Simulation summary

Calculations on AlGa3P2As2 (Cm) with GFN1-xTB (tight binding) yield a cell volume per atom of 22.7 Å3/atom.

With PET-OMat-S (machine-learned potential), we obtain for Ca2CuFeO3Se (P4/nmm) a cell volume per atom of 14.6 Å3/atom.

Calculations on the silver zinc niobium oxide AgZnNbO₄ (#82) (biaxial ε∥ = -0.75%, (001) plane) with r2SCAN yield a cell volume per atom of 16.4 Å3/atom.

With MS0, we obtain for anatase TiO2 (I41/amd) (-0.5% uniaxial strain along [100]) a cell volume per atom of 11.5 Å3/atom. In experiments on unstrained TiO2 (I41/amd), the volume is 11.36 Å³/atom (diffraction).